- NaTl-type lithium aluminide: WC (remark: without LO-TO splitting) highest optical phonon frequency at Γ 389 cm-1
- Al$_4$Te$_2$SeS (space group Pm), +1% biaxial strain in the (100) plane: PBE length of lattice vector a 6.084 Å, b-axis length 4.017 Å, c 9.618 Å, ρ 3.350 g/cm³, mean nearest-neighbour distance 2.505 Å, smallest first-neighbour distance of aluminum 2.340 Å
- sinoite (disilicon dinitride oxide), -1% uniaxial strain along [001]: PBEsol+D3(BJ) strain energy E$_s$ 1.107 meV atom⁻¹, applied uniaxial stress (σ > 0 for tension) -3.078 GPa
- Li$_5$PS$_4$Cl$_2$ (space group Amm2), +0.5% biaxial strain in the (001) plane: r2SCAN computed energy gap 3.17 eV
- ordered Sn$_{0.625}$Si$_{0.375}$ (space group Cm): PET-MAD-S 1.6 (machine-learned potential) mean atomic volume 29.3 Å³/atom
- CuPt-ordered In$_{0.5}$Ga$_{0.5}$As (space group R3m): PET-MAD-S 1.6 (machine-learned potential) (remark: without LO-TO splitting) highest optical phonon frequency at Γ 243 cm-1
- TaSTe (space group F$\bar{4}$3m): PBE mean atomic volume 25.1 Å³/atom
- NiTiLa$_2$O$_6$ (space group Fm$\bar{3}$m): r2SCAN formation energy -3.19 eV atom⁻¹
- Mo$_5$Ge$_3$ (space group P6$_3$/mcm): PBE mean atomic volume 15.5 Å³/atom
- Al$_2$GaN$_3$ (space group P3m1): r2SCAN mean atomic volume 10.7 Å³/atom
- MoNbSe4 (space group P-6m2), at 8 GPa: PBE+rVV10L computed energy gap 0.00 eV
- Al$_4$YN$_5$ (space group R$\bar{3}$m): PET-MAD-S 1.6 (machine-learned potential) (remark: without LO-TO splitting) highest optical phonon frequency at Γ 804 cm-1
- hexagonal dinickel silicide: LDA mean atomic volume 10.3 Å³/atom [experimental value: volume 10.51 Å³/atom (diffraction)]
- ordered Hf$_{0.25}$Zr$_{0.75}$O$_2$ (space group Amm2), +1% biaxial strain in the (010) plane: HSE06@PBE computed direct band gap 6.226 eV
- ZrSiO$_4$ (zirconium silicate) (space group Pmma): PBE ρ 2.164 g/cm³, mean nearest-neighbour distance 1.734 Å, length of lattice vector a 5.578 Å, b-axis length 5.969 Å, c 8.449 Å, mean distance between the zirconium site and the 4 closest atoms 1.952 Å [experimental value: ZrSiO4 (tetragonal, I41/amd): density 4.56 g/cm³ (293 K)]
- Gd$_3$CSb (space group Pm$\bar{3}$m), +4.5% shear strain between [110] and [001]: PBE mean nearest-neighbour distance 2.659 Å, smallest first-neighbour distance of antimony 3.431 Å, largest Sb–ligand distance in the first coordination shell 3.542 Å